According to PET-OMat-S (machine-learned potential), BaPtAl (space group P-6m2) has a volume of 27.7 Å³ per atom. According to DFT (r2SCAN), HfWO₄ (space group P2₁, monoclinic) has a calculated band gap of 0.00 eV. At the GLLB-SC level, GaAlAs₂ (space group P3m1, trigonal) shows a mean electron mass of 0.09 electron masses. At the MACE-MPA-0 (machine-learned potential) level, Mn2FePdNi4 (space group P-4m2) (1 + 1 superlattice) shows a volume of 12.3 Å³ per atom. At the DFT-PBE level, Hg2PbGeO6 (space group R32) (2 + 2 superlattice) shows an energy of formation of -0.69 eV per atom. At the LAK level, alpha-Al shows a density of states within about 0.4 eV of the Fermi level of 0.341 states/eV per atom, a Drude plasma energy (mean over directions) of 12.33 eV and a resistivity times mean free path, ρλ (mean over directions) of 5.467 10⁻¹⁶ Ω m². In the lab, it shows a plasma energy of 15.1 eV (Drude plasma energy) and a product of resistivity and mean free path of 7.6 10⁻¹⁶ Ω m² (single crystal, by Fuchs' model, residual resistivity against thickness). According to WC, zinc-blende AlP (space group F-43m) has a shear modulus (Hill average) of 45.50 GPa, a Young's modulus (Hill average) of 115.7 GPa, an elastic constant C11 of 125.2 GPa, an elastic constant C12 of 63.59 GPa, an elastic constant C44 of 59.07 GPa and a Poisson's ratio (Hill average) of 0.271. According to vdW-DF-cx, an isolated sheet of WSSe (parallel-stacked bilayer, S on top of W) has a calculated smallest direct gap of 1.378 eV.